First-principles data

formula & space group & case & method & remark & calculated E_g^dir [eV] & experimental value \\
\hline
CaC2 & I4/mmm, #139 & - & r2SCAN0 & - & 4.76 & - \\
corundum-type Mg4Ta2O9 & P-3c1 & - & GGA-PBE & - & 4.29 & - \\
Ba2YInTe5 & Cmc21, #36 & - & PBE0 & - & 2.10 & band gap 1.36 eV (powder, diffuse reflectance) \\
SrBi2O6 & P-31m, #162 & at the r2SCAN geometry & G0W0@PBE & - & 3.07 & - \\
TbInO3 & P63cm, #185 & at the r2SCAN geometry & an optimally tuned hybrid & 4f levels left out & 4.49 & - \\
spinel MnCr2S4 & Fd-3m, #227 & - & r2SCAN+D4 & - & 1.47 & - \\
CsNbB2O6 & Pmn21, #31 & at the r2SCAN geometry & G0W0@r2SCAN & - & 6.12 & - \\
wurtzite-stannite Cu2CdGeS4 & - & at the r2SCAN geometry & GLLB-SC & - & 1.63 & band gap 2.04 eV (powder, external quantum efficiency edge) \\